{"formula": "Co3Ag2Al3", "sg": "C2, monoclinic", "xc": "r2SCAN+rVV10", "DOS near E_F (about ±0.4 eV) [states/eV per atom]": 0.437, "spin polarization around the Fermi energy [%]": -30.34, "largest atomic spin magnetic moment [μ_B]": 1.556}
{"formula": "Y5Ir3", "sg": "P63/mcm", "case": "Ca substituting for Y (14-fold site), 1 in 20", "xc": "r²SCAN", "DOS near E_F (about ±0.4 eV) [states/eV per atom]": 0.633}
{"formula": "SnZn2HgS4", "sg": "P-42m, tetragonal", "xc": "rev-vdW-DF2", "heat of formation [eV per atom]": -0.49}
{"formula": "HfNb2CN2(100) slab", "sg": "I4mm, tetragonal", "case": "9.4-Å-thick slab", "xc": "r²SCAN", "average distance from each atom to its closest neighbor [Å]": 2.129, "distance between the top and bottom atomic planes of the slab [Å]": 7.934, "minimum atomic pair distance r_min [Å]": 1.999}
{"formula": "Ga3Al3N5P", "sg": "Cm, monoclinic", "case": "neutral Al-on-Ga antisite (Al_Ga) (site 1 of 3), 36-atom cell, chemical potentials of the pure elements", "xc": "SevenNet-0 (machine-learned potential)", "energy of formation [eV]": -1.56}
{"formula": "TaPd2", "sg": "Immm", "case": "Sn substituting for Ta, 1 in 9", "xc": "r²SCAN", "DOS near E_F (about ±0.4 eV) [states/eV per atom]": 0.539}
{"formula": "MnNiSe2O8", "sg": "P-3m1, trigonal", "case": "neutral Mn-on-Se antisite (Mn_Se), supercell size: 36 atoms", "xc": "AM05", "remark": "not the ground state", "net spin magnetisation per cell [μ_B]": 20, "largest atomic spin magnetic moment [μ_B]": 3.367}
{"formula": "HfSi3Ge3C7", "sg": "Cm", "xc": "GGA-PBEsol", "heat of formation [eV per atom]": 0.09}
{"formula": "ErTiGe", "sg": "P4/nmm, tetragonal", "xc": "v2-sregTM", "magnetic moment per atom [Bohr magnetons per atom]": 1.03, "measured": "saturation moment per atom = 2.767 μB (polycrystal, in a saturating field, 2 K, magnetisation isotherm up to 7 T)"}
{"formula": "Mg3Y2LuIr2Au", "sg": "Amm2, orthorhombic", "xc": "r2SCAN-L", "remark": "doubtful: it includes the strain energy of another functional's geometry", "energy relative to the composition-weighted average of Mg3Y3Ir2Au and Mg3Lu3Ir2Au in their P-62m forms [meV atom⁻¹]": 0.290}
{"formula": "NiHg4", "sg": "Im-3m, cubic", "case": "neutral N in an interstitial position (N_i), supercell size: 25 atoms", "xc": "HSE", "DOS near E_F (about ±0.4 eV) [states/eV per atom]": 0.256}
{"formula": "Ba4CaAl5Sn", "sg": "P-6m2, hexagonal", "case": "Zn atom occupying a Sn lattice site (Zn_Sn), on 1 of 4 sublattice sites", "xc": "r²SCAN", "ΔE_sub [eV]": 2.19}
{"formula": "MoWIr2Rh6Ni6", "sg": "I-42m", "xc": "r2SCAN+rVV10", "magnetic moment per atom [Bohr magnetons per atom]": 0.43}
{"formula": "NiAu2Zn2", "sg": "C2/m", "xc": "SevenNet-l3i5 (machine-learned potential)", "remark": "without LO-TO splitting", "top zone-centre optical mode [cm-1]": 193}
{"formula": "PtGe2 (platinum digermanide)", "sg": "Pnnm, orthorhombic", "case": "Mn atom occupying a Pt lattice site (Mn_Pt), on 1 of 8 sublattice sites", "xc": "r²SCAN", "DOS near E_F (about ±0.4 eV) [states/eV per atom]": 0.351, "spin polarization around the Fermi energy [%]": -0.02, "net spin magnetisation per cell [μ_B]": 2.766, "largest atomic spin magnetic moment [μ_B]": 2.873}
{"formula": "HfTa2VC3", "sg": "R3m, rhombohedral", "case": "neutral Ta vacancy (Vac_Ta) (site 1 of 2), supercell size: 28 atoms", "xc": "MS1", "DOS near E_F (about ±0.4 eV) [states/eV per atom]": 0.434}
{"formula": "InGa3Te4", "sg": "P63mc", "case": "Ge substituting for Ga (site 3 of 3), 1 in 18", "xc": "rVV10", "DOS near E_F (about ±0.4 eV) [states/eV per atom]": 0.092}
{"formula": "Ti2Ta2Ru3Cu", "sg": "R3m, rhombohedral", "case": "Ni atom occupying a Cu lattice site (Ni_Cu), on 1 of 4 sublattice sites", "xc": "GGA-PBEsol", "ΔE_sub [eV]": -0.58}
{"formula": "Ba2Ag4SbAs3", "sg": "P-4m2", "case": "neutral Ba vacancy, 30-atom cell", "xc": "r²SCAN", "remark": "doubtful: the average over energy may be far from the value at the Fermi level itself, and can even change the other way", "DOS near E_F (about ±0.4 eV) [states/eV per atom]": 0.387}
{"formula": "Y3Zr2N4", "sg": "P-3m1, trigonal", "case": "neutral Y vacancy (V_Y) (6-fold site), 36-atom cell, chemical potentials of the pure elements", "xc": "PET-OMat-S (machine-learned potential)", "energy of formation [eV]": 3.91}
{"formula": "Ga4GeSb2Te(100) slab", "sg": "I-42m, tetragonal", "case": "9.0-Å-thick slab", "xc": "HISS", "computed minimum direct band gap [eV]": 0.626}
{"formula": "Nb3VTe8", "sg": "R-3m, rhombohedral", "case": "isolated sheet, 2 monolayers", "xc": "rVV10", "remark": "not the ground state", "computed bandgap [eV]": 0.00}
{"formula": "InSeO3F", "sg": "P-1, triclinic", "xc": "GGA-PBEsol", "heat of formation [eV per atom]": -1.43}
{"formula": "MoIr2Al8", "sg": "Immm, orthorhombic", "case": "neutral Mo vacancy (V_Mo), 44-atom cell, chemical potentials of the pure elements", "xc": "r2SCAN+rVV10", "energy of formation [eV]": 1.24}
{"formula": "Cu2NiZnTe4", "sg": "I-42m", "case": "P substituting for Te, 1 in 16", "xc": "GGA-PBEsol", "DOS near E_F (about ±0.4 eV) [states/eV per atom]": 0.674}
{"formula": "MnNi2Zn", "sg": "Fm-3m, cubic", "xc": "LDA", "magnetic moment per atom [Bohr magnetons per atom]": 1.04}
{"formula": "Ru7SSi8", "sg": "P1, triclinic", "case": "near configuration", "xc": "PET-MAD-S 1.6 (machine-learned potential)", "remark": "doubtful: a label or description may not fit the structure that was computed", "binding energy E_b of the defect pair (negative for attraction) [eV]": -0.259}
{"formula": "CaTa2O6", "sg": "C2/m", "case": "(010) surface, 7.6 Å film", "xc": "HSE", "specific surface energy [J m⁻²]": 0.97}
{"formula": "HfPd2Au6", "case": "(100)-oriented film, thickness ≈ 12 Å, indices referred to the ordered cell, Ag substituted for the outermost Au", "xc": "HSE", "DOS near E_F (about ±0.2 eV) [states/eV per atom]": 0.339}
{"formula": "Fe7Co5Ni2", "sg": "P4/mmm, tetragonal", "case": "Pt atom occupying a Fe lattice site (Pt_Fe) (site 4 of 4), 14.3% Pt doping", "xc": "HSE", "DOS near E_F (about ±0.4 eV) [states/eV per atom]": 0.220, "spin polarization around the Fermi energy [%]": 1.42, "net spin magnetisation per cell [μ_B]": 30.71, "largest atomic spin magnetic moment [μ_B]": 3.407}
{"formula": "Zr2V3Ir", "sg": "R-3m", "xc": "HSE", "heat of formation [eV per atom]": -0.52}
{"formula": "TaW2MoS8", "sg": "Cm, monoclinic", "case": "As atom occupying a S lattice site (As_S) (site 1 of 8), on 1 of 32 sublattice sites", "xc": "r²SCAN", "remark": "doubtful: it includes the strain energy of another functional's geometry", "ΔE_sub [eV]": 2.03}